Calculated properties

## Bi2Si2O7 [C2/m], at 12 GPa
DSH results
calculated bandgap: 4.95 eV

## L12 TiPt3 [Pm-3m]
vdW-DF2 results
heat of formation: -0.79 eV per atom

## rhombohedral MoB$_2$, at a pressure of 5 GPa
PBEsol results
atomic volume: 8.9 A^3/atom
expt.: MoB2 (P6/mmm) at ambient pressure: volume = 8.36 Å³/atom (diffraction)

## CdSiPAs [I212121]
PBEsol results
atomic volume: 22.2 A^3/atom